Calculated properties

Within r2SCAN meta-GGA, Fe3PdPt6 in P21/m is found to have an electronic density of states N(E_F) with SO coupling of 0.67 per eV per atom. Within r2SCAN shifted to the HSE06 gap, wolframite-type magnesium wolframate in P2/c is found to have a long-wavelength limit of the optical refractive index n_∞ of 2.10, an electronic part of the relative permittivity (ε_el) of 4.40, a n(589 nm) of 2.15, a long-wavelength Δn of 0.102, a birefringence (λ = 589 nm) of 0.110 and an Abbe value of 29. Measurements on it find a refractive index of 2.016 (at 1064 nm, middle principal value, prisms).